Calculated properties

| formula | space group | theory | calculated min. direct gap [eV] | experimental value |
|---|---|---|---|---|
| CuBS$_2$ | P3m1, #156 | HSE06 | 1.33 | CuBS2 (I-42d): optical gap = 3.61 eV (at an unstated temperature, by diffuse reflectance, on a powder) |
| TcUTl$_2$O$_6$ | Fm-3m, #225 | r2SCAN | 0.48 | - |
| Rb4AuCl5 | C2/m | HSE06 | 5.34 | - |
| C$_3$O$_3$N$_3$Cl$_3$ | P-62m, #189 | r2SCAN+D4 | 3.44 | - |
| GdLaO$_3$ | P3m1, #156 | r2SCAN | 4.42 | - |
| H$_2$S$_2$Br$_2$ | P-1, #2 | r2SCAN+D4 | 0.61 | - |
| sodium indium thorium oxide (Na3InThO5) | Cm | HSE06 | 4.02 | - |
| Sr$_2$CsH$_5$ | I4/mcm, #140 | r2SCAN | 3.42 | - |